DFT results

[r2SCAN+U] FeO [C2/c]: bulk modulus = 162 GPa [expt.: FeO (Fm-3m): bulk modulus = 146 GPa (298 K, isothermal, Birch-Murnaghan fit, static compression)]
[r2SCAN+rVV10] BIrMg [P6_222]: elongation of the equilibrium shape = 1.07, flatness of the equilibrium shape = 1, share of the equilibrium shape on its main form of face = 33 %, mean surface energy of the equilibrium shape = 1.99 J/m², formation energy of a 5 nm particle = -0.282 eV per atom, sphericity of the equilibrium shape = 0.97
[r²SCAN] beta-Mg2O7P2, (110) surface plane: ionization potential = 7.68 eV
[r²SCAN] Al3Mn2Pa3 [Cmcm]: energy of formation = -0.12 eV per atom
[r2SCAN+rVV10] Pb3SnTe4 [P4/mmm], (111) surface plane: surface energy = 0.37 J/m²
[r2SCAN+rVV10] B2Lu2Na2O10Te [P2_1/c]: energy of formation = -2.68 eV per atom
[r2SCAN with the RPA's correction] Na2O3Si [Cmc2_1], neutral missing oxygen atom: energy of a vacancy of O with the RPA's correction = 6.06 eV
[r²SCAN] AlIr3Sc2 [Cmmm], (131) surface plane: surface energy = 2.04 J/m²
[r²SCAN] NaAcS2 [I41/amd]: volume = 27.8 Å³ per atom
[r2SCAN+rVV10] O13Pb4TeZr3 [R3m]: net moment = 0.00 μB per atom
[RPBE] CuTe4Y5 [I4/m], (001) surface plane: adsorption energy of O by RPBE = -1.98 eV, adsorption energy of H2O by RPBE = -0.61 eV, adsorption energy of O less that of H2O by RPBE = -1.37 eV
[the study of doping limits (r2SCAN+rVV10, against HSE06's band edges)] HgZn2Te2S [Cmc21]: n-type doping limit below the conduction-band bottom = 0.19 eV, p-type doping limit above the valence-band top = -0.23 eV
[r2SCAN+rVV10] trigonal Ge2Sr, (01-11) surface plane: surface energy = 0.73 J/m²
[r2SCAN, against HSE06's band edges] orthorhombic inverse perovskite Ca3OSi [Pnma], carbon at an interstitial site: defect's acceptor level, above the valence-band top = 0.35 eV, defect's deepest level, from the nearer band edge = 0.27 eV
[HSE] Al2O5Si [Cmcm]: theoretical least direct gap = 7.66 eV [expt.: Al2O5Si (Pnma): band gap = 9.1 eV (single crystal, XPS valence edge plus core-level electron energy loss onset)]
[GGA-PBEsol] V3Sb4 [C2/m]: volume = 19.8 Å³ per atom